Simulation summary

We ran DFT-PBEsol on orthorhombic InAlAsP (#25) (+2% [100] uniaxial strain) and found that its V/N is 24.6 Å3/atom.
When cubic Ti2Ge (#227) is calculated with PET-OMAD-S (machine-learned potential), the V/N is 17.5 Å3/atom.
When Ag9InSnSb (P4mm) (+0.8% uniaxial strain along [110]) is calculated with DFT-PBE, the V/N is 19.5 Å3/atom.
We ran SCAN on ZrSi (Fm-3m) and found that its V/N is 19.6 Å3/atom. In the lab, ZrSi (Cmcm) shows a volume of 17.49 Å³/atom (diffraction).
We ran PET-OMat-S (machine-learned potential) on ZrGe (Cmcm) and found that its V/N is 21.6 Å3/atom.
We ran DFT-r2SCAN on Si7C6Ge (Cm) (at 8 GPa) and found that its V/N is 11.4 Å3/atom.
When monoclinic Ta2SbVO10 (#6) (at 20 gigapascals) is calculated with DFT (LDA), the V/N is 10.5 Å3/atom.
We ran DFT-PBE on Fe4Pd (I4/mmm) and found that its V/N is 12.7 Å3/atom.
When Cu4In3ScO8 (C2/m) is calculated with DFT (LDA), the V/N is 13.2 Å3/atom.
We ran PET-OMat-S (machine-learned potential) on orthorhombic TiVSi4 (#22) (-2.4% biaxial strain parallel to (100)) and found that its V/N is 13.0 Å3/atom.
We ran vdW-DF-C09 on trigonal NbVC (#156) and found that its V/N is 12.3 Å3/atom.
When monoclinic In4N2PSb (#8) (+1% biaxial strain parallel to (001)) is calculated with DFT (LDA), the V/N is 21.8 Å3/atom.
We ran DFT-PBEsol on orthorhombic Mg2AsO5 (#58) (-3% [010] uniaxial strain) and found that its V/N is 13.0 Å3/atom.
We ran SevenNet-0 (machine-learned potential) on CuBiTe2 (P-4m2) and found that its V/N is 34.4 Å3/atom.
We ran DFT-PBEsol on SiC3 (R3m) (-0.75% biaxial strain in the (0001) plane) and found that its V/N is 7.9 Å3/atom.
We ran PET-MAD-S 1.6 (machine-learned potential) on YSc2In2N5 (R3m) (-1.5% biaxial strain in the (0001) plane) and found that its V/N is 12.2 Å3/atom.